SevenNet-0 (machine-learned potential) predicts that Sn2CSi2 (R3m) (remark: without LO-TO splitting) has a top zone-centre optical mode of 755 cm-1. MACE-MPA-0 (machine-learned potential) predicts that Pb₂ZrSnO₆ (#25) (remark: without LO-TO splitting) has a top zone-centre optical mode of 696 cm-1. MACE-MPA-0 (machine-learned potential) gives SrCaHf₂O₆ (#121) (remark: without LO-TO splitting) a top zone-centre optical mode of 799 cm-1. Stillinger-Weber (force field) gives Cd₃HgS₃Se (#6) (remark: without LO-TO splitting) a top zone-centre optical mode of 371 cm-1. MACE-MPA-0 (machine-learned potential) gives RbLi₂Sb (#225) (remark: without LO-TO splitting) a top zone-centre optical mode of 222 cm-1. PBE+D3 predicts that KMgBi (P4/nmm) (+2.25% shear strain between [100] and [001]) (remark: without LO-TO splitting) has a top zone-centre optical mode of 257 cm-1. PET-MAD-S 1.6 (machine-learned potential) predicts that ordered Sn₀.₂₅Ge₁.₇₅Pb (#8) (remark: without LO-TO splitting) has a top zone-centre optical mode of 233 cm-1. PET-OMat-S (machine-learned potential) gives CoAl₂ (#164) (remark: without LO-TO splitting) a top zone-centre optical mode of 344 cm-1. GFN1-xTB (tight binding) gives ordered InP₀.₅As₀.₅ (#115) (+6.75% shear, axes [001] and [100]) (remark: without LO-TO splitting) a top zone-centre optical mode of 333 cm-1. PET-MAD-S 1.6 (machine-learned potential) gives magnesium tin nitride (MgSnN₂) (#156) (remark: without LO-TO splitting) a top zone-centre optical mode of 685 cm-1. MACE-MPA-0 (machine-learned potential) gives TaTiB2 (R-3m) (remark: without LO-TO splitting) a top zone-centre optical mode of 625 cm-1. PET-MAD-S 1.6 (machine-learned potential) gives NbCrN (#129) (-1.5% biaxial strain in (001), no Poisson relaxation) (remark: without LO-TO splitting) a top zone-centre optical mode of 645 cm-1. PET-OMAD-S (machine-learned potential) predicts that hexagonal moly disilicide (+2.4% strain along [11̄00], no Poisson relaxation) (remark: without LO-TO splitting) has a top zone-centre optical mode of 396 cm-1. Measurements on unstrained MoSi2 (I4/mmm) find a highest zone-centre phonon of 440 cm⁻¹ (Raman scattering). PET-OMat-S (machine-learned potential) gives Ba₂NbTiO₆ (#123) (remark: without LO-TO splitting) a top zone-centre optical mode of 611 cm-1. vdW-DF-cx gives a sheet of MgI2 (-0.8% uniaxial strain in its plane, at right angles to a shortest lattice vector) (remark: without LO-TO splitting) a top zone-centre optical mode of 305 cm-1. DFT-PBEsol predicts that aluminum trifluoride (AlF₃) (#221) (ε_[001] = -1.5%, uniaxial) (remark: without LO-TO splitting) has a top zone-centre optical mode of 730 cm-1. rev-vdW-DF2 predicts that hafnium(IV) telluride (HfTe₂) (#164) (+2.4% strain along [0001], no Poisson relaxation) (remark: without LO-TO splitting) has a top zone-centre optical mode of 172 cm-1. MACE-MPA-0+D3(BJ) (machine-learned potential) predicts that Sc3AlO6 (Cm) (remark: without LO-TO splitting) has a top zone-centre optical mode of 693 cm-1. PBE+D3(BJ) gives InTe (C2/m) (-1.5% biaxial strain in the (001) plane) (remark: without LO-TO splitting) a top zone-centre optical mode of 188 cm-1. PET-OMat-S (machine-learned potential) predicts that Ga₆AlAs₆Sb (#8) (remark: without LO-TO splitting) has a top zone-centre optical mode of 341 cm-1. DFT-PBEsol predicts that GaAl₂N₃ (#156) (ε_[0001] = +3%, uniaxial) (remark: without LO-TO splitting) has a top zone-centre optical mode of 739 cm-1. EAM (force field) predicts that L12 AuCu₃ (remark: without LO-TO splitting) has a top zone-centre optical mode of 223 cm-1. MACE-MPA-0 (machine-learned potential) predicts that Mg₃SiSe (#156) (remark: without LO-TO splitting) has a top zone-centre optical mode of 331 cm-1. DFT-PBEsol predicts that half-Heusler ZrCoBi (ε_[001] = -1.5%, uniaxial) (remark: without LO-TO splitting) has a top zone-centre optical mode of 229 cm-1.